Simulation summary

Compound	Symmetry	System	lab value	Theory	Remark	Result
cubic C<sub>3</sub>GeSi<sub>4</sub>	P-43m	(001) biaxial strain, ε = +1%	-	GGA-PBE	doubtful	average DOS within approximately ±0.2 eV of the Fermi level 0.116 states/eV per atom
cubic double perovskite Br<sub>6</sub>Cs<sub>2</sub>InSb	-	(111) biaxial strain, ε = -3%	-	GGA-PBEsol	-	mean atomic volume 37.7 Å^3/atom
Al8Te4Se3S	P3m1	-1.2% biaxial strain in the (0001) plane	-	HSE06@PBE	-	theoretical smallest valence-to-conduction band gap at the same k-point 2.058 eV
4H-silicon carbide	P6<sub>3</sub>mc	initialized in the P63mc phase	-	GGA-PBEsol	-	total energy with respect to the P3m1 structure -1.20 meV per atom
Sr2AlNbO6	P4/mmm	-0.75% uniaxial strain along [100]	-	GGA-PBEsol	doubtful	CBM effective mass 0.39 m₀
ScYO3	P3m1	at 10 GPa	-	GGA-PBEsol	-	mean atomic volume 11.4 Å^3/atom
trigonal Al<sub>2</sub>CS	P3m1	-	-	GGA-PBEsol	-	B<sub>0</sub> 95 GPa
monoclinic GeO<sub>2</sub>Pb	Cm	same cell size and shape as SnGeO<sub>2</sub>	-	DFT-LDA	-	CBM effective mass 0.51 m₀
tetragonal yttrium scandium indium nitride YSc<sub>2</sub>InN<sub>4</sub>	I-4m2	-	-	SevenNet-l3i5 (machine-learned potential)	-	formation energy per atom -1.29 eV per atom
orthorhombic CGe<sub>2</sub>O<sub>6</sub>	C222	under an applied pressure of 2.5 GPa	-	PET-OMat-S+D3(BJ) (machine-learned potential)	-	mean atomic volume 12.9 Å^3/atom
face-centered cubic platinum	-	-	volume = 15.08 Å³/atom (diffraction)	SCAN	-	mean atomic volume 14.9 Å^3/atom
trigonal indium gallium telluride InGa<sub>3</sub>Te<sub>4</sub>	P3m1	ε = +1.5% along [1-100], all other strain components zero	-	PBE+D3(BJ)	-	average nearest-neighbor distance 2.635 Å; minimum first-shell distance around Ga 2.448 Å; distance from gallium to the furthest atom in its first coordination sphere 2.720 Å
tetragonal CdPtSeTe	P4/mmm	-	-	PET-OMAD-S (machine-learned potential)	-	mean atomic volume 21.7 Å^3/atom
trigonal titanium molybdenum germanide TiMoGe	P3m1	-	-	TPSS	-	formation energy per atom -0.04 eV per atom
orthorhombic barium bismuth niobium oxide Ba<sub>2</sub>BiNbO<sub>6</sub>	Pmm2	-	-	GGA-PBE	doubtful	CBM effective mass 1.54 m₀
tetragonal tantalum vanadium oxide TaVO<sub>5</sub>	I4mm	-	-	GGA-PBE	-	theoretical smallest valence-to-conduction band gap at the same k-point 0.179 eV
tetragonal platinum digermanide	I4/mmm	-	PtGe2 (Pnnm): band gap = 0 eV (metallic, no gap)	WC	-	theoretical band gap 0.00 eV
half-Heusler NiSbSc	-	-	-	GGA-PBEsol	-	B<sub>0</sub> 115 GPa
Mg3HgO4	Cmmm	-0.75% biaxial strain in the (100) plane	-	GGA-PBE	without LO-TO splitting	highest optical phonon frequency at Γ 555 1/cm
orthorhombic MoO<sub>9</sub>Te<sub>2</sub>	Cmmm	-	-	PET-OMat-S (machine-learned potential)	-	frequency of the lowest Γ-point optical mode (negative values denote imaginary frequencies) -333.1 1/cm
tetragonal Mg<sub>3</sub>Na<sub>2</sub>P<sub>2</sub>S	P4/mmm	-	-	PET-OMAD-S (machine-learned potential)	-	B<sub>0</sub> 52 GPa
tetragonal lead hafnium titanium oxide Pb<sub>2</sub>HfTiO<sub>6</sub>	P4mm	-	-	SCAN	-	theoretical smallest valence-to-conduction band gap at the same k-point 2.356 eV
TiMo2Si2C5	R3m	+4.5% uniaxial strain along [1-100], other dimensions held	-	GGA-PBE	-	average DOS within approximately ±0.2 eV of the Fermi level 0.427 states/eV per atom; strain energy 22.51 meV per atom; uniaxial stress σ (positive in tension) 13.17 GPa
hexagonal lead germanide PbGe<sub>2</sub>	P-6m2	-	-	PET-MAD-S 1.6 (machine-learned potential)	-	B<sub>0</sub> 49 GPa